Simulation summary

FNiO3Te [P21/c]
functional: DFT-r2SCAN
highest spin moment of any atom: 1.630 μ_B

cubic perovskite calcium manganate, at a pressure of 5 GPa
functional: DFT-PBE
highest spin moment of any atom: 2.609 μ_B
experiment: CaMnO3 (perovskite, Pnma) at ambient pressure: ordered moment 2.6 μB (for Mn, neutron diffraction)

sodium iron trifluoride [Cmcm]
functional: DFT-r2SCAN
highest spin moment of any atom: 3.704 μ_B
experiment: NaFeF3 (Pnma): ordered moment 4.246 μB (for Fe, 2 K, neutron powder diffraction)

CsNaO3V [Cmcm]
functional: DFT-r2SCAN
highest spin moment of any atom: 1.050 μ_B

LMP [I-4]
functional: mBJ
highest spin moment of any atom: 4.632 μ_B
experiment: LiMnPO4 (olivine, Pnma): ordered moment 5.2 μB (for Mn, neutron diffraction)

Cd3MnO4 [Pm-3m], uniaxial strain ∥ [001]: -4.5%
functional: DFT-r2SCAN
highest spin moment of any atom: 4.516 μ_B

AgCl6CrCs2 [P-3m1], uniaxial strain ∥ [11-20]: +2%
functional: DFT-HSE06
highest spin moment of any atom: 3.014 μ_B

gadolinium oxyselenide [I4/mmm]
functional: WC
highest spin moment of any atom: 6.879 μ_B

orthorhombic CrVO4 [Cmcm]
functional: DFT-PBE
highest spin moment of any atom: 2.302 μ_B
experiment: ordered moment 2.1 μB (CrVO4 type, for Cr, neutron diffraction)

MnO4Sb [C2221]
functional: DFT-r2SCAN
highest spin moment of any atom: 3.800 μ_B

CrNaSe2 [R-3m], (0001) biaxial strain, ε = +3%
functional: DFT-HSE06
highest spin moment of any atom: 3.308 μ_B
experiment: unstrained CrNaSe2 (R-3m): ordered moment 2.3 μB (for Cr, neutron diffraction)

Cs3FeF6 [Fm-3m]
functional: AM05
highest spin moment of any atom: 4.147 μ_B

cobalt ferrite [Fd-3m]
functional: PBE+U
highest spin moment of any atom: 4.210 μ_B

LiCrPBr [P3m1], +4.5% biaxial strain in the (0001) plane, other dimensions held
functional: DFT-PBEsol
highest spin moment of any atom: 3.000 μ_B
strain-induced change in total energy: 28.37 meV per atom
mean in-plane stress σ_∥ (positive = tensile): 5.408 GPa

corundum vanadium(III) oxide [R-3c], shear strain of +1.5% between the [0001] and [1-100] directions
functional: DFT (LDA)
highest spin moment of any atom: 0.979 μ_B
experiment: unstrained V2O3 (R-3c): ordered moment 1.2 μB (for V)

NiVO3F2 [Cmcm]
functional: PBE+U
highest spin moment of any atom: 1.870 μ_B